{"formula": "FeAs2", "sg": "Pnnm", "xc": "DFT (PBEsol)", "lattice constant a [Å]": 5.243, "lattice constant b [Å]": 5.907, "lattice constant c [Å]": 2.840, "experiment": "a = 5.291, b = 5.987, c = 2.88 Å (powder XRD, on the paper's own axes)"}
{"formula": "HfZrN", "sg": "Cmmm", "case": "(100) surface, 3.7 Å film", "xc": "r2SCAN meta-GGA", "surface energy [J/m2]": 2.3}
{"formula": "FeTeS", "sg": "P21/c", "xc": "DFT (PBE)", "calculated band gap [eV]": 0.0}
{"formula": "NbGaO4 (001) surface", "sg": "#12", "case": "t_film = 6.3 Å", "xc": "DFT (PBEsol)", "calculated band gap [eV]": 3.8}
{"formula": "ZrPtSi2", "sg": "Pmn21", "xc": "MACE-MPA-0 (machine-learned potential)", "remark": "without LO-TO splitting", "highest zone-center phonon frequency [cm-1]": 315}
{"formula": "L21 Co2CrSi", "case": "Cr-site Fe, 1 out of 8", "xc": "MACE-MPA-0 (machine-learned potential)", "substitution energy [eV]": -0.2}
{"formula": "NbMoSe3Te", "sg": "P3m1", "case": "S substituting for Se (site 1 of 3), 1 in 12", "xc": "r2SCAN+D3(BJ)", "remark": "doubtful: the cells may differ in a second way, such as a distortion that only some of them made, so their differences needn't come from the stated change", "density of states within about 0.4 eV of the Fermi level [states/eV per atom]": 0.405}
{"formula": "LiSbSe2", "sg": "#11", "xc": "PET-OMat-S (machine-learned potential)", "remark": "doubtful", "shear modulus (Hill average) [GPa]": 16.59, "Young's modulus (Hill average) [GPa]": 43.27, "highest zone-centre vibration of the computed cell [cm⁻¹]": 225.2, "Poisson's ratio (Hill average)": 0.304, "longitudinal speed of sound in a polycrystal [km/s]": 3.460, "transverse speed of sound in a polycrystal [km/s]": 1.836}
{"formula": "Cu2NiPt (010) surface", "sg": "#8", "case": "t_film = 4.0 Å", "xc": "PET-OMat-S (machine-learned potential)", "surface energy [J/m2]": 1.9}
{"formula": "W9Ge6Si10Sb2", "sg": "#8", "case": "middle dopant–dopant configuration", "xc": "DFT (PBE)", "lattice constant a [Å]": 8.826, "lattice constant b [Å]": 9.952, "lattice constant c [Å]": 9.968, "shortest distance between the two Sb atoms [Å]": 3.296}
{"formula": "Cs3KAg2SbBi", "sg": "#6", "xc": "DFT (PBE)", "calculated band gap [eV]": 0.9}
{"formula": "PbTaS2 (11-20) surface", "sg": "#194", "case": "t_film = 4.9 Å", "xc": "DFT-LDA", "surface energy [J/m2]": 1.3}
{"formula": "SnHfSe4", "sg": "#12", "case": "ultrathin sheet, layer count 2", "xc": "vdW-DF-C09", "ionization energy [eV]": 5.9}
{"formula": "SrCuFeO3", "sg": "Amm2", "case": "(010) surface, 5.9 Å film", "xc": "MACE-MPA-0 (machine-learned potential)", "surface energy [J/m2]": 0.8}
{"formula": "ordered Mg0.5Cd0.25Zn0.25S", "sg": "#6", "case": "S-site P (next to 3 Mg and 1 Zn), 1 out of 16", "xc": "PBE0", "calculated gap between filled and empty levels [eV]": 1.776, "largest spin moment on one atom [μB]": 0.315}
{"formula": "Ge2ScSbTe5 (010) surface", "sg": "#8", "case": "t_film = 8.9 Å", "xc": "MACE-MPA-0 (machine-learned potential)", "surface energy [J/m2]": 0.2}
{"formula": "NaCl-type BiLu (001) surface", "case": "t_film = 15.6 Å", "xc": "DFT (PBE)", "mean distance to the nearest neighbour [Å]": 3.067, "distance between the film's outermost nuclei [Å]": 12.81, "shortest distance between two atoms [Å]": 2.999}
{"formula": "Zn2CdO3", "sg": "#156", "xc": "DFT (PBE)", "calculated gap between filled and empty levels [eV]": 0.081}
{"formula": "Li2AgNaSe2", "sg": "#115", "xc": "DFT (PBE)", "calculated band gap [eV]": 1.2}
{"formula": "PdHfSi (010) surface", "sg": "#62", "case": "t_film = 5.8 Å", "xc": "DFT (PBEsol)", "surface energy [J/m2]": 2.5}
{"formula": "Cs2HfS3", "sg": "P21/m", "xc": "DFT (PBE)", "mean electron effective mass [m_e]": 0.69}
{"formula": "ordered In0.75Ga0.25Te0.5Se0.5", "sg": "#156", "case": "Te-site I (next to 3 In), 25% I substitution", "xc": "PBE+D3(BJ)", "calculated gap between filled and empty levels [eV]": 0.000}
{"formula": "VHfTe4", "sg": "#10", "xc": "rev-vdW-DF2", "net magnetic moment [μB/atom]": 0.2}
{"formula": "CuI", "sg": "#156", "case": "ultrathin sheet, layer count 4", "xc": "PBEsol+D3(BJ)", "mean electron effective mass [m_e]": 0.28}